Simulation summary

Calculations on zirconium germanate (space group Cmmm, no. 65) with GW (G0W0@PBE) yield a computed min. direct gap of 2.618 eV.
Calculations on ideal β-cristobalite GeO2 (space group Fd-3m) with GW (G0W0@LDA) yield a computed min. direct gap of 6.274 eV. Measurements on GeO2 (rutile, P42/mnm) find a band gap of 4.68 eV (10 K, optical absorption).
With GW (G0W0@PBE), we obtain for galena (lead sulfide) (under biaxial strain of +2.25% in the (001) plane) a computed min. direct gap of 0.911 eV. Experiment gives unstrained PbS (rocksalt, Fm-3m) a smallest direct gap of 0.41 eV (300 K).
Calculations on Ti₃HfO₈ (space group C2/m, no. 12) (-0.75% axial strain in the [001] direction) with HSE06 yield a computed min. direct gap of 3.429 eV.